| crystal | symmetry | expt. | theory | remark | result |
|---|---|---|---|---|---|
| In2GeSe | I-42d | - | G0W0 with the Wannier-Mott model (from r2SCAN) | with the binding by the Wannier-Mott model | computed optical bandgap at the G0W0/BSE level 0.39 eV; lowest G₀W₀-BSE excitation energy at Q = 0 0.39 eV |
| chalcopyrite zinc silicon arsenide | - | band gap = 1.7 eV (chalcopyrite, 298 K) | G0W0 with the Wannier-Mott model (from r2SCAN) | with the binding by the Wannier-Mott model | computed optical bandgap at the G0W0/BSE level 1.92 eV; lowest G₀W₀-BSE excitation energy at Q = 0 1.92 eV |
| C1 La1 O1 | C2/m, monoclinic | - | G0W0 with the Bethe-Salpeter equation (from r2SCAN) | - | computed optical bandgap at the G0W0/BSE level 4.59 eV; lowest G₀W₀-BSE excitation energy at Q = 0 4.59 eV; computed E_b of the optical-gap exciton 0.53 eV |
| Cs2ScInF6 | Fm-3m | - | G0W0 with the Bethe-Salpeter equation (from r2SCAN) | estimated for the indirect exciton, with the direct one at 6.08 eV | computed optical bandgap at the G0W0/BSE level 5.78 eV |
| F7 Pa1 Rb2 | C2/c, monoclinic | - | G0W0 with the Bethe-Salpeter equation (from r2SCAN) | - | computed optical bandgap at the G0W0/BSE level 6.10 eV; lowest G₀W₀-BSE excitation energy at Q = 0 6.13 eV; computed E_b of the optical-gap exciton 3.06 eV |
| Ba1 Te3 Zr1 | Pnma, orthorhombic | - | G0W0 with the Wannier-Mott model (from r2SCAN) | with the binding by the Wannier-Mott model | computed optical bandgap at the G0W0/BSE level 0.15 eV; lowest G₀W₀-BSE excitation energy at Q = 0 0.15 eV |
| wolframite-type scandium niobate | - | band gap = 4.8 eV (monoclinic wolframite-type, powder, UV-vis diffuse reflectance) | G0W0 with the Bethe-Salpeter equation (from r2SCAN) | - | computed optical bandgap at the G0W0/BSE level 4.68 eV; lowest G₀W₀-BSE excitation energy at Q = 0 4.72 eV; computed E_b of the optical-gap exciton 0.80 eV |
| InAl2N3 | P63mc | - | G0W0 with the Wannier-Mott model (from r2SCAN) | with the binding by the Wannier-Mott model | computed optical bandgap at the G0W0/BSE level 2.69 eV |